DFT results

Task: estimate the HSE06@PBE result for Se substituting for I (4-fold site) in CsI3 in Pnma (1 in 24).
Answer: computed maximum bandgap in the neighbourhood of the Fermi energy 1.293 eV, computed HOMO-LUMO energy gap ΔEHL 0.882 eV, net μ_spin per cell 1 μ_B and largest atomic spin magnetic moment 0.147 μ_B
In the lab, undoped CsI3 (Pnma) shows a band gap of 1.79 eV (single crystal).

Task: estimate the LDA result for Cs_K in KCl in Pm-3m, cubic (1 out of 16).
Answer: computed maximum bandgap in the neighbourhood of the Fermi energy 5.119 eV and computed HOMO-LUMO energy gap ΔEHL 5.119 eV
When undoped KCl (rock salt, Fm-3m) is measured, the band gap is 8.7 eV (mostly low-temperature values).

Task: estimate the PBE result for NaHF2 in I4/mcm, tetragonal.
Answer: computed maximum bandgap in the neighbourhood of the Fermi energy 6.952 eV and computed HOMO-LUMO energy gap ΔEHL 6.952 eV

Task: estimate the HSEsol result for C substituting for N (next to 4 In, 1 Sc and 1 Y) in YScInN3 in I4mm (1 in 15) (remark: doubtful).
Answer: computed maximum bandgap in the neighbourhood of the Fermi energy 0.660 eV